DFT results

According to r2SCAN meta-GGA, NaHSe (sodium hydrogen selenide) in Ama2, #40 has a mean atomic volume of 25.0 A^3/atom.
At the HSE06 hybrid DFT level, Ga3AlBP5 in R3m, #160 (remark: doubtful: it includes the strain energy of another functional's geometry) shows a heat of formation of -0.37 eV atom⁻¹.
At the r2SCAN meta-GGA level, WP (tungsten phosphide) in I4_1md, #109 shows a softest optical mode frequency at q = 0 (negative if unstable) of 114.3 cm⁻¹, a phonon-induced electrical resistivity parallel to the basal plane at 300 K of 29.18 μΩ·cm, a phonon-limited resistivity along the c axis at 300 K of 24.13 μΩ·cm, an EPC constant λ of 0.668 and an electron mean free path λ (300 K) of 4.491 nm. When WP (Pnma) is measured, the electron–phonon coupling constant is 0.453 (single crystal, by McMillan's formula, McMillan formula). When WP (orthorhombic MnP-type (B31), Pnma) is measured, the resistivity is 40 μΩ cm (single crystal, 295 K, four-probe resistivity).
According to r2SCAN meta-GGA, SrIr2O6 in P-31m has an average DOS within approximately ±0.2 eV of the Fermi level of 0.534 states/eV per atom, a spin polarisation in the vicinity of the Fermi level of 46.67 % and a maximum local spin moment of 0.596 Bohr magnetons.